Calculated properties

Compound, Symmetry, Case, Functional, Remark, Result, observed
AgPd6Fe, "P4/mmm, no. 123", -, PW91, -, total magnetic moment per atom 0.56 μB/atom, -
Ta3LuO9, "P2_1/m, no. 11", -, HSE06@PBE, -, calculated band gap 5.32 eV, -
Ag5AsBr2, "R-3m, no. 166", -, MACE-MPA-0 (machine-learned potential), -, E_form -0.10 eV atom⁻¹, -
Pb3Si5, "Amm2, no. 38", -, DFT (PBEsol), -, N(E) within ~0.2 eV of E_F 0.242 states/eV per atom, -
antifluorite Rb2Se, Fm-3m, -, DFT (PBE), -, mean atomic volume 44.6 Å^3/atom, volume = 42.97 Å³/atom (diffraction)
Y2O3, "Pbcn, no. 60", -, DFT (PBE), doubtful, directional harmonic mean hole mass ⟨1/m_h*⟩⁻¹ 1.753 m_e, -
zincblende BP, "F-43m, no. 216", uniaxial strain ε = -1.5% along [111], DFT (PBE), -, unit cell dimension a 4.530 Å; theoretical density 2.986 g cm⁻³; mean nearest-neighbour distance 1.948 Å; shortest B–neighbor distance in the first coordination shell 1.948 Å; maximum distance from B to its first-shell neighbors 1.966 Å; ⟨ε_⊥⟩ 0.138 %, "unstrained BP (F-43m): a = 4.54 Å (300 K); unstrained BP (cubic, F-43m): density = 2.9 g/cm³ (298 K)"
Hg6S3SeTe2, P3m1, -, PW91, doubtful: it includes the strain energy of another functional's geometry, E_form -0.15 eV atom⁻¹, -